Calculated properties

| Crystal | Symmetry | measured | Functional | Calculated band-gap energy [eV] |
|---|---|---|---|---|
| MnS2 | I-42d | MnS2 (Pa-3): band gap = 2.0 eV (approximate value quoted from Zhou et al.) | r²SCAN+rVV10 | 0.00 |